1. rhombohedral ordered AlAs$_{0.5}$Sb$_{0.5}$ [R3m, rhombohedral], +4.5% [1$\bar{1}$00]/[0001] shear strain: LDA min. optical phonon freq. at Γ (imag. as negative) 55.58 1/cm
2. monoclinic ordered Ta$_{0.25}$Nb$_{0.75}$P [C2, monoclinic], +1.5% [100] uniaxial strain: WC total energy per atom referenced to zero strain 4.109 meV/atom, tension-positive uniaxial stress 5.640 GPa
3. FeTe [Cmcm]: PBE net magnetic moment μ 0.00 μB/atom
4. rhombohedral lithium tetrafluoroaluminate [R$\bar{3}$m, rhombohedral]: LDA reciprocal of the direction-averaged inverse hole effective mass 2.388 m_0
5. cubic Al$_{3}$Sn [Pm$\bar{3}$n, cubic]: MACE-MPA-0 (machine-learned potential) (remark: without LO-TO splitting) highest phonon wavenumber at q = 0 (without LO–TO splitting) 308 1/cm
6. Hf4CN2 [F222]: PBEsol lattice parameter a 6.383 Å, lattice constant b 6.384 Å, lattice parameter c 9.106 Å, mass per unit volume 13.50 g/cm^3, mean nearest-neighbour distance 2.220 Å
7. WAl3N2 [Imm2]: PET-MAD-S 1.6 (machine-learned potential) (remark: doubtful: it relaxed to a cell whose proportions differ from the given one's by over 8%) min. optical phonon freq. at Γ (imag. as negative) 186.3 1/cm
8. B2 NiMn: PET-OMat-S (machine-learned potential) cell volume per atom 12.4 Å^3/atom [experiment: volume 13.23 Å³/atom (diffraction)]
9. CaTaVO6 [F-43m]: rSCAN calculated bandgap energy 0.94 eV
10. Mn2Sb2Te5 [P-3m1], +1.5% uniaxial strain along [11-20]: PBE+D3(BJ) density of electronic states g(E) within roughly 0.2 eV on either side of the Fermi level 0.271 states/eV per atom, spin polarization near E$_{F}$ 12.96 %, maximum local spin moment 4.140 μ_B, total energy per atom referenced to zero strain 0.859 meV/atom, tension-positive uniaxial stress 0.740 GPa
11. trigonal ordered Sn$_{0.25}$Ge$_{0.75}$ [P3m1, trigonal], +1.5% (11$\bar{2}$0) biaxial strain: GFN1-xTB (tight binding) total energy per atom referenced to zero strain 4.114 meV/atom, mean biaxial stress (tension positive) 1.659 GPa
12. trigonal selenium [P3$_{2}$21, trigonal], -2.4% (10$\bar{1}$0) biaxial strain: vdW-DF-cx cell volume per atom 23.9 Å^3/atom [experiment: unstrained Se (P3221): volume 27.10 Å³/atom (diffraction)]